crystal; symmetry; system; lab value; functional; remark; result
Ta3NbCN3; Cm; -; -; r2SCAN meta-GGA; -; computed band gap Eg 0.00 eV
NbTiMoN3; Amm2; under biaxial strain of -1.6% in the (001) plane; -; r2SCAN meta-GGA; -; "lattice constant a 2.761 angstrom; b-axis lattice constant 2.863 angstrom; lattice constant c 15.11 angstrom; density ρ 7.751 g cm⁻³; mean NN distance 2.158 angstrom; minimum distance from Nb to its nearest neighbors 2.175 angstrom"
ZrNbSi2; Pmc21; -; -; r2SCAN meta-GGA; -; computed band gap Eg 0.00 eV
PtPd4; R-3m; -1% uniaxial strain along [0001]; -; AM05; -; average DOS within approximately ±0.2 eV of the Fermi level 1.986 states/eV per atom
iridium (Ir); Fd-3m; -; -; DFT (PBEsol); -; lowest ω_opt(Γ) (< 0 if imaginary) -131.9 cm-1
Co2CuAl; P3m1; -; -; PET-OMat-S (machine-learned potential); -; lowest ω_opt(Γ) (< 0 if imaginary) 90.26 cm-1
Hf3N2O3; Cmcm; -; -; r2SCAN+rVV10; -; computed band gap Eg 3.82 eV
ZrMoIr2Si2; Pmc21; -; -; revTPSS; -; volume per atom 14.9 Å³/atom
Ga2CS; R3m; -; -; DFT (PBE); -; "lattice constant a 3.511 angstrom; lattice constant c 18.65 angstrom; density ρ 4.592 g cm⁻³; mean NN distance 2.085 angstrom; minimum distance from Ga to its nearest neighbors 1.966 angstrom; distance from gallium to the furthest atom in its first coordination sphere 2.057 angstrom"
TiNbRu2; P4/mmm; -; -; PET-OMat-S (machine-learned potential); -; bulk modulus 217 GPa
InC; Fm-3m; -; -; r2SCAN meta-GGA; -; "average DOS within approximately ±0.2 eV of the Fermi level 0.512 states/eV per atom; Fermi-surface average of vF 7.939 10⁵ m/s"
HfNbTi2O8; Cmm2; sheared by +4.5% between the [100] and [001] axes; -; WC; doubtful; "average DOS within approximately ±0.4 eV of the Fermi level 0.354 states/eV per atom; spin polarization near EF 28.24 %"
NiMo2; I4/mmm; -; -; DFT (PBEsol); without LO-TO splitting; highest-frequency Γ mode without LO–TO splitting 217 cm-1
Au; Im-3m; -; Au (Fm-3m): volume 16.88 Å³/atom (293 K, diffraction); r2SCAN meta-GGA; -; volume per atom 17.7 Å³/atom
CuSnO2; P4/nmm; -; -; DFT (PBEsol); -; volume per atom 15.8 Å³/atom
IrCu; Pm-3m; -; -; DFT (PBEsol); -; formation energy per atom 0.32 eV atom⁻¹
IrNiSi2; P4mm; -; -; PET-OMat-S (machine-learned potential); -; lowest ω_opt(Γ) (< 0 if imaginary) 130.6 cm-1
MnSnTa2O8; C2/m; ↑↓↑↓ spin stacking of (001) planes; -; LDA+U; -; net magnetization 0.00 μ_B/atom
AlB3As4; Imm2; -; -; PET-MAD-S 1.6 (machine-learned potential); doubtful: it includes the strain energy of another functional's geometry; formation energy per atom 0.39 eV atom⁻¹
SiGe; P63/mmc; -; -; DFT (PBEsol); -; formation energy per atom 0.27 eV atom⁻¹
Cs2BaV4O12; P4/mmm; -; -; SevenNet-0 (machine-learned potential); without LO-TO splitting; highest-frequency Γ mode without LO–TO splitting 956 cm-1
NdFeNi4; P-6m2; uniaxial [0001] strain of -1.2%; -; DFT (PBEsol); -; "average DOS within approximately ±0.2 eV of the Fermi level 2.303 states/eV per atom; spin polarization near EF 32.65 %; maximum local spin moment 2.833 Bohr magnetons; energy relative to the unstrained structure -17.47 meV per atom; stress along the uniaxial loading direction (positive for tension) -2.953 GPa"
WMoS2Se2; Pm; under biaxial strain of -0.5% in the (001) plane; -; PBE+D3(BJ); -; volume per atom 18.5 Å³/atom
GaAlAsSb; R3m; +2% biaxial strain in the (0001) plane; -; DFT (PBE); -; ε⊥ (normal to the (0001) plane) -0.903 %